monoclinic Cu₆Sn₅ [C2/c, no. 15] by r2SCAN, quasi-harmonic to first order -> mean linear thermal expansion coefficient at 300 K from r2SCAN 17.8 ppm/K, average linear thermal expansion coefficient from 300 to 1000 K calculated with r2SCAN 18.3 ppm/K, average Grüneisen parameter at 300 K (r2SCAN) 2.13, (∂P/∂T)_V at 300 K (r2SCAN) 4.85 MPa/K; vs experimental value: linear thermal expansion coefficient = 16.3 10⁻⁶/K (polycrystal, 293 K, push-rod dilatometry from -50 to 200 C)